First-principles data

| compound | space group | method | atomic volume [Å3/atom] | lab value |
|---|---|---|---|---|
| HoFeO3 | Pnma | r2SCAN+U | 11.1 | volume 11.22 Å³/atom (diffraction) |
| Li5Ni2CoMn2O10 | P1 | r2SCAN+U | 8.5 | - |
| IrSn2 | Fm-3m | r2SCAN | 21.5 | volume 21.22 Å³/atom (diffraction) |
| rhombohedral Sm2Fe17N3 | - | r2SCAN | 12.6 | - |
| ZrIrSi | Pnma, no. 62 | r2SCAN | 16.0 | - |
| Al2TiN3 | P-3m1, no. 164 | r2SCAN | 8.7 | - |
| CuInSiTe4 | I-4, no. 82 | r2SCAN+rVV10 | 30.0 | - |
| Mg5O4(OH)2 | R-3m | r2SCAN+rVV10 | 8.6 | - |
| LaCuNb2O7 | I-4m2, no. 119 | r2SCAN | 13.2 | - |
| WC-type ZrSe | P-6m2, no. 187 | r2SCAN | 20.1 | - |
| MgB4 | Pnma, no. 62 | r2SCAN | 8.9 | volume 9.04 Å³/atom (diffraction) |
| Ba3FeO5 | Pnma, no. 62 | r2SCAN+U | 17.6 | - |